{"compound": "fluorite-type strontium chloride", "method": "r²SCAN", "εs": 7, "observed": "static permittivity 9.19 (298 K)"}
{"compound": "Ag (silver)", "space_group": "Fm-3m", "system": "+3.6% uniaxial strain along [110]", "method": "LDA", "remark": "doubtful: the differences between the cells may be largely numerical noise or rounding", "average DOS within approximately ±0.2 eV of the Fermi level [states/eV per atom]": 0.259, "Fermi-surface average of vF [10⁵ m/s]": 14.33}
{"compound": "ordered ZnS0.75Te0.25", "space_group": "P3m1", "method": "PBEsol+D3", "computed bandgap energy [eV]": 0.4}
{"compound": "LaB6 (lanthanum hexaboride)", "space_group": "Pm-3m", "system": "at 5 GPa", "method": "GGA-PBEsol", "minimum optical phonon frequency ω_min at the Γ point (imaginary modes negative) [cm^-1]": 197.2}
{"compound": "Mg5Zn2O7 (magnesium zinc oxide)", "space_group": "I4/mmm", "method": "GGA-PBEsol", "reciprocal of the direction-averaged inverse hole effective mass [mₑ]": 0.859}
{"compound": "ordered Ga0.5In0.5BAs2", "space_group": "P4/mmm", "method": "LAK", "remark": "doubtful: it includes the strain energy of another functional's geometry", "heat of formation [eV per atom]": 0.9}
{"compound": "ordered TiPtGe0.6Si0.4", "space_group": "R3m", "method": "SevenNet-0 (machine-learned potential)", "heat of formation [eV per atom]": -0.9}
{"compound": "CoPtPd2Si4 (cobalt platinum palladium silicide)", "space_group": "Pm", "system": "+0.75% uniaxial strain along [001]", "method": "GGA-PBE", "cell length a [Å]": 5.510, "b-axis lattice constant [Å]": 3.432, "c-axis lattice parameter [Å]": 6.053, "density [g/cm³]": 8.402, "average nearest-neighbor distance ⟨dNN⟩ [Å]": 2.379, "shortest Pd–neighbor distance in the first coordination shell [Å]": 2.420}
{"compound": "ScFePd", "space_group": "Imma", "method": "SCAN", "average DOS within approximately ±0.2 eV of the Fermi level [states/eV per atom]": 0.699, "spin polarization near the Fermi level [%]": -25.08, "maximum local spin moment [μ_B]": 2.854}
{"compound": "FeSi-type AuBe", "method": "PET-OMat-S (machine-learned potential)", "heat of formation [eV per atom]": -0.2}
{"compound": "AlBN2", "space_group": "P3m1", "system": "-1% biaxial strain in the (0001) plane", "method": "PET-OMAD-S (machine-learned potential)", "cell volume per atom [Å3/atom]": 8}
{"compound": "ordered In0.5Ga0.25Al0.25N", "space_group": "Cm", "method": "GFN1-xTB (tight binding)", "cell volume per atom [Å3/atom]": 15}
{"compound": "tetragonal PbVO3", "system": "+2.25% biaxial strain in the (001) plane", "method": "r²SCAN", "maximum local spin moment [μ_B]": 0.990, "strain energy [meV/atom]": 7.171, "mean in-plane stress σ∥ (positive = tensile) [GPa]": 3.575}
{"compound": "CrMoCN", "space_group": "P3m1", "method": "PBE+rVV10L", "electronic density of states at the Fermi level N(EF) [states/eV per atom]": 0.733, "Fermi-surface average of vF [10⁵ m/s]": 2.195, "spin polarization near the Fermi level [%]": 47.71, "maximum local spin moment [μ_B]": 1.016}
{"compound": "NbSeSBr2", "system": "nanosheet", "method": "PBE0@PBE", "computed lowest direct bandgap [eV]": 3.075}
{"compound": "Pt2Ni3Cu5 intermetallic", "space_group": "C2/m", "system": "-1.5% uniaxial strain along [100]", "method": "GGA-PBE", "remark": "doubtful", "average DOS within approximately ±0.2 eV of the Fermi level [states/eV per atom]": 0.645}
{"compound": "monoclinic aluminum niobate", "system": "+1% uniaxial strain along [100]", "method": "GGA-PBE", "remark": "doubtful", "reciprocal of the direction-averaged inverse hole effective mass [mₑ]": 3.087}
{"compound": "InH2F", "space_group": "P4/mmm", "system": "-1.5% biaxial strain in the (001) plane", "method": "LDA", "average DOS within approximately ±0.2 eV of the Fermi level [states/eV per atom]": 0.068}
{"compound": "CaMg2N2 (calcium magnesium nitride)", "space_group": "P-3m1", "method": "GGA-PBE", "C33 [GPa]": 168.3, "C44 [GPa]": 85.62, "νH": 0.209, "longitudinal wave velocity of the polycrystalline aggregate [km s⁻¹]": 8.291, "polycrystalline transverse sound velocity [km s⁻¹]": 5.027, "Debye temperature derived from elastic moduli [K]": 696.4}
{"compound": "Ta4C3Si", "space_group": "P63/mmc", "method": "GGA-PBEsol", "cell volume per atom [Å3/atom]": 12}
{"compound": "TaMo3N4 (tantalum molybdenum nitride)", "space_group": "P-3m1", "method": "MACE-MPA-0 (machine-learned potential)", "minimum optical phonon frequency ω_min at the Γ point (imaginary modes negative) [cm^-1]": 91.29}
{"compound": "zincblende gallium antimonide", "method": "r²SCAN", "cell volume per atom [Å3/atom]": 29}
{"compound": "wurtzite ZnTe", "space_group": "P63mc", "system": "-3% uniaxial strain along [0001], other dimensions held", "method": "r²SCAN", "computed lowest direct bandgap [eV]": 1.707, "observed": "ZnTe (P63mc): band gap 2.3 eV (nanostructure, micro-photoluminescence of single nanowires at room temperature)"}
{"compound": "MgMoO4 (magnesium molybdate)", "space_group": "I41/amd", "method": "GGA-PBEsol", "average ε∞": 3.593, "directionally averaged long-wavelength refractive index": 1.896, "double refraction (ne − no)": 0.046, "observed": "MgMoO4 (C2/m): refractive index 1.83 (powder, at 589 nm, middle principal value, grain immersion in white light)"}